Computed values

With r2SCAN meta-GGA, we obtain for CaMg₄NbO₆ (space group C2/m, No. 12) a density of states N(E) averaged over approximately EF ± 0.4 eV of 0.391 states/eV per atom and an energy of mixing ΔE_mix (reference states: Mg₅NbO₆ and Ca₅NbO₆, both in space group C2/m) of 3.310 meV/atom.
Calculations on the (111) surface of ceria (CeO2) (space group Fm-3m) (12.5 Å film) with TASK yield a calculated band gap Eg of 2.4 eV. Experimentally, bulk CeO2 (Fm-3m) has a band gap of 3.2 eV (bulk).
Calculations on ordered Sc₀.₅Ga₀.₅N (space group Cm, No. 8) with r2SCAN0 yield a calculated largest gap near EF of 4.006 eV and a calculated energy gap between occupied and unoccupied states of 4.006 eV.
Calculations on a neutral Ba vacancy in BaTiO3 (space group Amm2) (30-atom cell, from the pure elements) with r2SCAN meta-GGA yield a formation energy E_f of 10.0 eV.
Calculations on a neutral Tl vacancy in TlSnCl₃ (thallium tin trichloride) (space group R-3, No. 148) (30-atom cell, from the pure elements) with PET-OMat-S (machine-learned potential) (remark: doubtful: it includes the strain energy of another functional's geometry) yield a formation energy E_f of 1.8 eV.
Calculations on Ag substituting for Zn in FrZnAs (space group P-6m2) (1 in 12) with r2SCAN+rVV10 yield an energy of substitution of 1.1 eV.
Calculations on Zr₆Si₂O₁₅F (space group Cm, No. 8) (far pair) with r2SCAN meta-GGA (remark: doubtful: the reference from which the result counts may be unsound) yield a pair interaction energy E_int (negative values indicate attraction) of -0.946 eV.
With SCC-DFTB (tight binding), we obtain for a (311)-oriented surface of 3C-elemental silver (8.6 Å film) a surface energy per unit area of 1.2 J/m2. Measurements on Ag (Fm-3m) find a mean surface energy of 1.13 J/m².
Calculations on CoTi₂Se₄ (space group C2/m, No. 12) with r2SCAN meta-GGA yield a magnetization M of 0.2 Bohr magnetons per atom.
With HSE06 hybrid DFT, we obtain for a Bi atom occupying a Sn lattice site in SrMg₆Sn₂ (space group P4/mmm, No. 123) (1 in 8) (remark: doubtful) a density of states N(E) averaged over approximately EF ± 0.4 eV of 0.315 states/eV per atom.
With DFT (PBEsol), we obtain for a (010)-oriented surface of MnFe₅Al₆ (space group Cmmm, No. 65) (12.1 Å film) a density of states N(E) averaged over approximately EF ± 0.2 eV of 0.963 states/eV per atom, a DOS spin polarization near EF of -17.62 % and a maximum site-projected spin moment of 2.398 Bohr magnetons.
With r2SCAN meta-GGA, we obtain for Hf₃TiBr₁₀I₂ (space group Cm, No. 8) (remark: doubtful: it includes the strain energy of another functional's geometry) an energy of mixing ΔE_mix (reference states: Ti₂Br₅I and Hf₂Br₅I, both in space group Amm2) of -37.99 meV/atom.
Calculations on a (100)-oriented surface of ordered Hf₀.₅Zr₀.₅Ga (space group I-4m2, No. 119) (9.6 Å film) with r2SCAN meta-GGA yield a work function φ of 4.0 eV.
Calculations on HfTiV₈Si₆ (space group C2, No. 5) with r2SCAN+D3(BJ)-ATM yield a density of states N(E) averaged over approximately EF ± 0.4 eV of 0.728 states/eV per atom.
Calculations on ZrNbTaAu₂ (space group Cmcm, No. 63) with r2SCAN meta-GGA yield a volume per atom of 18 Å^3/atom.
With HSE06 hybrid DFT, we obtain for CaSiO₃ (calcium metasilicate) (space group Cmcm, No. 63) a bulk modulus of 210 GPa. As measured, CaSiO3 (perovskite, Pm-3m) has a bulk modulus of 232 GPa (298 K, isothermal).
Calculations on a (010)-oriented surface of Ni₃AgSn₂Sb (space group Cm, No. 8) (8.2 Å film) with HSE06 hybrid DFT yield a work function φ of 4.6 eV.
With HSE03, we obtain for a (10-10)-oriented surface of IrNi₅ (space group P-62m, No. 189) (15.0 Å film) a density of states N(E) averaged over approximately EF ± 0.2 eV of 0.254 states/eV per atom, a DOS spin polarization near EF of -14.20 % and a maximum site-projected spin moment of 1.238 Bohr magnetons.
With r2SCAN meta-GGA, we obtain for a (010)-oriented surface of Mg₂BN₂Br (space group C2/c, No. 15) (9.9 Å film) an ionisation energy of 5.4 eV.
Calculations on the (11-20) surface of MgHfAs2 (space group R-3m) (5.7 Å film) with r2SCAN meta-GGA yield an average nearest-neighbor distance of 2.644 Å, a slab thickness d between the centres of the outermost atoms of 4.132 Å and a minimum nearest-neighbour distance of 2.600 Å.
With r2SCAN meta-GGA, we obtain for a (100)-oriented surface of Ti₂TaMo₆ (space group C2/m, No. 12) (7.7 Å film) a surface energy per unit area of 3.0 J/m2.
With DFT (PBEsol), we obtain for Ca substituting for Pd in PdSe2 (space group Pa-3) (1 in 16) a density of states N(E) averaged over approximately EF ± 0.4 eV of 0.543 states/eV per atom.
With r2SCAN meta-GGA, we obtain for VW₈Mo₄ (space group R-3m, No. 166) a lattice parameter along the a axis of 4.456 Å, a lattice constant c of 35.41 Å, a ρ of 15.59 g/cm3, an average nearest-neighbor distance of 2.704 Å and a minimum nearest-neighbour distance of 2.674 Å.
With HSE03+SOC, we obtain for a (10-10)-oriented surface of SrCaGe (space group P-62m, No. 189) (13.9 Å film) (remark: doubtful: it includes the strain energy of another functional's geometry) a surface energy per unit area of 0.7 J/m2.
With vdW-DF-cx, we obtain for a (11-20)-oriented surface of Rh₂Co₃Ni (space group P3m1, No. 156) (6.4 Å film) (remark: doubtful: it includes the strain energy of another functional's geometry) a surface energy per unit area of 3.1 J/m2.
Calculations on a (010)-oriented surface of ordered Si₀.₅Ge₀.₅ (space group Cm, No. 8) (3.9 Å film, hydrogen-capped) with HSE06@PBE yield a calculated direct gap Eg,dir of 2.802 eV.
Calculations on the (101) surface of Ni4Zn (space group I4/m) (8.9 Å film) with HSE06 hybrid DFT yield a calculated band gap Eg of 0.0 eV.
Calculations on O substituting for Se (site 6 of 6) in Hf4SSe6Te (space group P3m1) (1 in 24) with r2SCAN+D3(BJ)-ATM yield an energy of substitution of -2.5 eV.
With DFT (PBEsol), we obtain for a (0001)-oriented surface of D024 TiPt₃ (space group P6₃/mmc, No. 194) (6.7 Å film) a work function φ of 5.3 eV. When TiPt3 (Pm-3m) is measured, the work function is 5.02 eV (single crystal, (111) face, ultraviolet photoelectron spectroscopy).
Calculations on Ni₃AgSn₃ (space group Cm, No. 8) with HSE06 hybrid DFT yield a density of states N(E) averaged over approximately EF ± 0.2 eV of 0.360 states/eV per atom.
With r2SCAN meta-GGA, we obtain for Ti₁₀BC₅Si₄ (space group P2/m, No. 10) a formation energy per atom of -0.9 eV/atom.
Calculations on a (001)-oriented surface of RuRhTe₄ (space group P2₁/c, No. 14) (12.8 Å film) with r2SCAN+rVV10 (remark: doubtful: it includes the strain energy of another functional's geometry) yield a surface energy per unit area of 0.8 J/m2.